ordered Ga₀.₅Al₀.₅As in Cm, -1.6% biaxial strain parallel to (100) by DFT (PBEsol) -> directional harmonic mean hole mass ⟨1/mh*⟩⁻¹ 0.188 m0, E_strain 6.217 meV per atom, average of the two in-plane principal stresses (tension taken as positive) -2.741 GPa
NiAg₂In in P3m1 by PET-OMat-S (machine-learned potential) (remark: without LO-TO splitting) -> maximum zone-center phonon frequency (no LO-TO splitting) 223 cm-1
LiAuSb in P4/nmm by DFT (PBEsol) -> average DOS within approximately ±0.4 eV of the Fermi level 0.460 states/eV per atom, ΔE relative to the F4̄3m configuration 117.7 meV per atom
In₃PAsSb in Imm2, +1.5% biaxial strain parallel to (100), zero out-of-plane strain by HSE06 hybrid DFT (remark: doubtful: the step to a band edge, which was taken from another method's bands, may not hold here) -> calculated band gap 0.00 eV
InGaAlP₃ in P3m1 by GFN1-xTB (tight binding) -> B0 70 GPa
TaVS5 in I4mm, on the lattice of TaNbS5 by DFT (PBE) -> net magnetization 0.10 μ_B/atom
AsGaSe2Te in R3m by r²SCAN+D3(BJ) -> atomic volume 23.9 Å³/atom
TaTiSi₂ in R3̄m by r2SCAN meta-GGA -> average DOS within approximately ±0.2 eV of the Fermi level 0.553 states/eV per atom, Fermi velocity averaged over the Fermi surface 4.442 10⁵ m/s
Sr2PdO3 in Immm, +1% uniaxial strain along [001] by HSE06@PBE -> calculated Eg^dir 2.331 eV
CoFe in Imma, started as Imma by DFT (PBE) -> atomic volume 11.5 Å³/atom [expt.: CoFe (Pm-3m): volume = 11.66 Å³/atom (diffraction)]
Zn2PI, sheet by PBE0@PBE (remark: doubtful) -> ionisation energy 4.81 eV
delafossite CuInO₂ in R3̄m by GW (G₀W₀@PBE) -> calculated Eg^dir 1.635 eV
ordered GeS₁.₅Se₀.₅ in P3m1 by DFT-LDA (remark: doubtful: it includes the strain energy of another functional's geometry) -> ΔEf -0.30 eV/atom
ZnAl₂Se₄, free-standing 2D crystal, constrained to the ZnAl₂S₄ lattice by HSE06@PBE -> calculated Eg^dir 1.990 eV
cubic LaMnO₃, pressure: 3 GPa by DFT (PBE) -> average DOS within approximately ±0.2 eV of the Fermi level 0.232 states/eV per atom, spin polarization near the Fermi level -24.89 %, maximum local spin moment 2.949 μB [expt.: LaMnO3 (perovskite, Pnma) at ambient pressure: ordered moment = 3.9 μB (for Mn)]
Zn2SSe in Ima2 by DFT (PBE) -> ΔEf -0.74 eV/atom